Computed values

According to AM05, cubic YB6 (Pm-3m, No. 221) has a calculated energy gap of 0.00 eV. At the PBE0@PBE level, In2SeS (P-6m2) (+0.75% biaxial strain in the (0001) plane) shows a calculated energy gap of 1.70 eV. At the HSE06 level, orthorhombic SnSi2O6 (C222, No. 21) shows a calculated energy gap of 5.36 eV. According to HSE06@PBE, hexagonal MgCd2S3 (P63mc, No. 186) (biaxially strained by +1% in the (10-10) plane) has a calculated energy gap of 2.41 eV. At the LDA level, 2H-WTe2 shows a calculated energy gap of 0.77 eV. Experimentally, WTe2 (1T', 6-layer polytype) has a band gap of 0.06 eV (quantum spin Hall monolayer on bilayer graphene/6H-SiC, ARPES). According to r²SCAN, monoclinic ordered GeSe0.8Te0.2 (C2/m, No. 12) (pressurized to 1.5 GPa) (remark: doubtful: the gap is so narrow that the bands may be crossed or inverted) has a calculated energy gap of 0.10 eV. At the LDA level, trigonal Ge2SbScTe5 (P3m1, No. 156) (constrained to the Ge2SbGaTe5 lattice) (remark: doubtful: the gap is so narrow that the bands may be crossed or inverted) shows a calculated energy gap of 0.11 eV. According to LDA, Zn2SeTe (Cm) has a calculated energy gap of 0.43 eV. As measured, ZnSe0.5Te0.5 (alloy, F-43m) has a band gap of 2.3 eV. According to TASK, tetragonal Mg2GeSiN4 (I-4, No. 82) has a calculated energy gap of 4.93 eV. At the r²SCAN level, tetragonal RbMnBi (P4/nmm, No. 129) shows a calculated energy gap of 0.80 eV. According to HSE06, Ge2Sc2Se5 (P-3m1) (on the lattice of Ge2Ga2Se5) has a calculated energy gap of 1.13 eV. According to GLLB-SC, trigonal ScGaAl2N4 (P3m1, No. 156) (biaxially strained by +1.5% in the (0001) plane) has a calculated energy gap of 5.00 eV. At the LDA level, CsPbClBr2 (P4/mmm) shows a calculated energy gap of 1.14 eV. When CsPbClBr2 (phase not stated) is measured, the band gap is 2.57 eV (polycrystal). At the GW (G₀W₀@PBE) level, antifluorite Mg2Sn (pressurized to 8 GPa) shows a calculated energy gap of 0.33 eV. Measurements on Mg2Sn (antifluorite, Fm-3m) at ambient pressure find a band gap of 0.35 eV (at 0 K). According to BLYP, monoclinic Zr2HfGeO8 (Cm, No. 8) has a calculated energy gap of 3.40 eV. At the PBE level, monoclinic Co3PdTe4 (P2/m, No. 10) ((100) biaxial strain, ε_∥ = -3.6%, ε_⊥ = 0) (remark: doubtful) shows a calculated energy gap of 0.00 eV. At the rSCAN level, tetragonal Sc2InBN4 (P4/mmm, No. 123) shows a calculated energy gap of 0.00 eV. According to PBEsol, tetragonal Li2InSb (P4/mmm, No. 123) (biaxially strained by +2.4% in the (001) plane) has a calculated energy gap of 0.00 eV. According to LDA, rhombohedral Y3AlN4 (R-3m, No. 166) has a calculated energy gap of 0.21 eV. At the LDA level, orthorhombic Ga (Cmce, No. 64) ((001) biaxial strain, ε_∥ = -3.6%, ε_⊥ = 0) shows a calculated energy gap of 0.00 eV. As measured, unstrained Ga (Cmce) has a band gap of 0 eV (a metal, no gap). According to HSE06@PBE, monoclinic PtBrCl (Cc, No. 9) (biaxially strained by +0.5% in the (010) plane) has a calculated energy gap of 2.03 eV. At the GW (G₀W₀@PBE) level, 3C-SiC (F-43m, No. 216) shows a calculated energy gap of 2.23 eV. As measured, it has a band gap of 2.4 eV (cubic 3C zincblende). According to GW (G₀W₀@PBE), tetragonal KMgScN2 (P-4m2, No. 115) (under uniaxial strain of +1.6% in the [001] direction) has a calculated energy gap of 2.55 eV. According to HSE06, SrPbBiTaO6 (Amm2) (Amm2 order with 0% unlike pairs) has a calculated energy gap of 1.01 eV.